Simulation summary

Calculations on ZnHfO3 (space group R-3c, No. 167) with HSE06+BSE yield an index of refraction n at a wavelength of 589 nm accounting for electron-hole attraction of 2.105. With DFT (PBEsol), we obtain for Li2ZnSiS4 (space group I-4, No. 82) a mass per unit volume of 2.566 g/cm^3, an average nearest-neighbour interatomic distance of 2.230 Å, a lattice parameter a of 5.533 Å, a c lattice constant of 9.960 Å and a ⟨d_NN⟩ (Li site, 4-fold coordination) of 2.421 Å. With r2SCAN-L, we obtain for CuCr5Se8 (space group F-43m, No. 216) (-1.2% biaxial strain in the (001) plane) a magnetic moment per atom of 1.07 μB/atom. With LDA+U, we obtain for Pb3NiN2O (space group P4/mmm, No. 123) an average DOS within approximately ±0.2 eV of the Fermi level of 0.238 states/eV per atom, a spin polarization P close to the Fermi level of 28.05 % and a highest spin moment of any atom of 1.408 Bohr magnetons. Calculations on Tl2LiMnH6 (space group P-3m1, No. 164) (on the lattice of Cs2LiMnH6) with DFT-LDA yield an average DOS within approximately ±0.2 eV of the Fermi level of 0.384 states/eV per atom, a spin polarization P close to the Fermi level of -88.16 %, a highest spin moment of any atom of 1.771 Bohr magnetons and a m_L (most magnetic element) of 0.011 Bohr magnetons. With rSCAN, we obtain for beta-PtAl (remark: doubtful: the average over energy may be far from the value at the Fermi level itself, and can even change the other way) an average DOS within approximately ±0.2 eV of the Fermi level of 0.307 states/eV per atom. With DFT (PBEsol), we obtain for LiNbIrAl (space group F-43m, No. 216) a speed of sound (longitudinal, polycrystalline) of 5.801 km s⁻¹, a polycrystalline transverse sound velocity of 3.263 km s⁻¹ and a Debye characteristic temperature from elastic data of 445.7 K. Calculations on InGaO3 (space group Cmc21, No. 36) (+2% biaxial strain in the (010) plane) with LAK yield a directionally averaged hole effective mass (harmonic mean) of 1.713 m_e. With MACE-MPA-0 (machine-learned potential), we obtain for ordered Cd0.25Hg0.25Zn0.5S (space group I-42m, No. 121) (remark: without LO-TO splitting) a highest-frequency Γ mode without LO–TO splitting of 285 1/cm. With rVV10, we obtain for C4H11NO2 (space group P21/c) (at 4.5 GPa) a calculated direct band gap of 5.240 eV. Calculations on Hf2Co6B (space group Fm-3m, No. 225) (-0.75% biaxial strain in the (001) plane) with MACE-MPA-0 (machine-learned potential) yield an E_strained − E_unstrained of 1.163 meV atom⁻¹ and an average in-plane normal stress (+ tensile, − compressive) of -2.090 GPa. With DFT (r2SCAN), we obtain for BaRhSi (space group P213) (-3% biaxial strain in the (110) plane) (remark: doubtful) an E_strained − E_unstrained of 11.14 meV atom⁻¹. Calculations on CaAgGa3 (space group I4mm) with PET-OMat-S (machine-learned potential) yield a mean atomic volume of 20.7 Å³/atom. Calculations on Hf2VS5Te (space group P3m1, No. 156) (on the lattice of Hf2TaS5Te) with DFT-LDA yield a magnetic moment per atom of 0.12 μB/atom. Calculations on Li2PtCl6 (space group Fm-3m) with DFT (PBEsol) yield a CBM effective mass of 0.51 m_e. Calculations on Y2PdMn3Ga4 (space group P-4m2) with DFT (r2SCAN) yield a polycrystalline transverse sound velocity of 2.052 km s⁻¹ and a Debye characteristic temperature from elastic data of 259.4 K. With AM05, we obtain for D1a WNi4 an average DOS within approximately ±0.2 eV of the Fermi level of 0.933 states/eV per atom. With AM05, we obtain for Ti4PdPtNi2Si4 (space group Pm, No. 6) (on the lattice of Hf4PdPtNi2Si4) a directionally averaged hole effective mass (harmonic mean) of 1.201 m_e. Calculations on ZrSnS4 (space group P-4m2, No. 115) (-3% uniaxial strain along [001], other dimensions held) with DFT (PBEsol) yield an E_strained − E_unstrained of 4.275 meV atom⁻¹ and an axial stress under uniaxial loading (tensile positive) of -1.926 GPa. With DFT (PBEsol), we obtain for Ag2CdSiSe2Te2 (space group Fmm2, No. 42) (+1% biaxial strain in the (001) plane) an E_strained − E_unstrained of 0.732 meV atom⁻¹ and an average in-plane normal stress (+ tensile, − compressive) of 0.441 GPa. With DFT (PBEsol), we obtain for Nb3VPt8 (space group Immm, No. 71) an average DOS within approximately ±0.4 eV of the Fermi level of 0.568 states/eV per atom, a VRH shear modulus G of 54.35 GPa, a VRH-averaged elastic modulus E of 152.5 GPa, a VRH Poisson's ratio of 0.403, a speed of sound (longitudinal, polycrystalline) of 4.468 km s⁻¹ and a polycrystalline transverse sound velocity of 1.801 km s⁻¹. With hybrid DFT (HSE06), we obtain for Hf4GaO8 (space group F-43m, No. 216) an average DOS within approximately ±0.4 eV of the Fermi level of 0.205 states/eV per atom. With DFT-LDA, we obtain for stannite CZGSe (+1% biaxial strain in the (100) plane) a mean atomic volume of 21.1 Å³/atom. Measurements on unstrained Cu2ZnGeSe4 (I-42m) find a volume of 21.73 Å³/atom (diffraction). With DFT (r2SCAN), we obtain for Nb10Pb7 (space group P-31m, No. 162) an average DOS within approximately ±0.4 eV of the Fermi level of 0.602 states/eV per atom, a VRH shear modulus G of 43.02 GPa, a VRH-averaged elastic modulus E of 114.3 GPa, a C11 of 181.3 GPa, a C12 of 102.0 GPa and a C13 of 79.83 GPa. With hybrid DFT (HSE06), we obtain for Zr5SnN8 (space group F-43m) a calculated direct band gap of 2.100 eV, a directionally averaged hole effective mass (harmonic mean) of 0.662 m_e, a VRH shear modulus G of 102.6 GPa, a VRH-averaged elastic modulus E of 265.9 GPa, a C11 of 321.5 GPa and a C12 of 163.8 GPa. Calculations on Cs2TiI3Cl3 (space group Fmm2, No. 42) with SevenNet-l3i5+D3(BJ) (machine-learned potential) yield a mean atomic volume of 36.1 Å³/atom. With DFT (PBEsol), we obtain for CrCo2NiN (space group P4/mmm) a magnetic moment per atom of 0.83 μB/atom. With BLYP, we obtain for Ir4CuNi3 (space group P-1, No. 2) a calculated energy band gap of 0.00 eV. With DFT (PBEsol), we obtain for Co2RhAl (space group P4/mmm, No. 123) a frequency of the lowest Γ-point optical mode (negative values denote imaginary frequencies) of 127.4 1/cm. Calculations on Cu4In3Sn3 (space group P3m1) (on the lattice of Au4In3Sn3) with DFT-LDA (remark: doubtful) yield an average DOS within approximately ±0.2 eV of the Fermi level of 0.389 states/eV per atom. Calculations on Ca2MnCrF10 (space group P-1, No. 2) (at 6 GPa) with DFT (PBEsol) yield a highest spin moment of any atom of 3.554 Bohr magnetons. With DFT (PBEsol), we obtain for UZn2P2O10 (space group C2/m) a mass per unit volume of 5.123 g/cm^3, an average nearest-neighbour interatomic distance of 1.679 Å, a lattice parameter a of 13.96 Å, a b-axis length of 5.687 Å, a c lattice constant of 5.145 Å and a ⟨d_NN⟩ (Zn site, 4-fold coordination) of 2.054 Å.